DFT results

Crystal, Space group, Case, Theory, Remark, Cell volume per atom [Å3/atom], observed
Au1 F6 Sb1, "R-3, #148", -, LDA, doubtful: it relaxed to a cell whose proportions differ from the given one's by over 8%, 13, -
TlVF8, Amm2, +1% uniaxial strain along [001], PBEsol, -, 14, -
Al1 Cu1 S1 Se1, "P1, #1", "P1 ordered phase, 58% dissimilar pairs", HSE06, -, 20, -
Mg1 P2 Pb1, "I-42d, #122", -, r2SCAN, -, 26, -
Ag2 F14 Ti2 Zn1, "C2/m, #12", -, HSE06, -, 13, -
Zr4Ti2MoBi, Amm2, -, MACE-MPA-0 (machine-learned potential), -, 21, -
HgMgTe2, P63mc, -, PBEsol, -, 34, -
Sc2Rh4Zn2B, I4/mmm, -, MACE-MPA-0 (machine-learned potential), -, 14, -
Co4 Mn3, "R-3m, #166", -, SevenNet-l3i5 (machine-learned potential), -, 11, -
Ni3 Pd3 V2, "Fmmm, #69", -, PBEsol, -, 13, -
Ca1 Co1 Zn3, "Pm-3m, #221", P = 15 GPa, PBEsol, -, 16, -
beta′-TaRu, -, P = 4 GPa, BLYP, -, 16, TaRu (P4/mmm) at ambient pressure: volume = 15.96 Å³/atom (diffraction)
SrCuO2, Cmmm, -, PBEsol, -, 13, -
Ge3 Si6 Sn1, "Imm2, #44", -, r2SCAN, -, 22, -
C1 Ir2 Ni4 Sn2, "P4/mmm, #123", -, PBEsol, -, 13, -
As3 Li4 P1 Sr4, "Pm, #6", -, HSE06, -, 23, -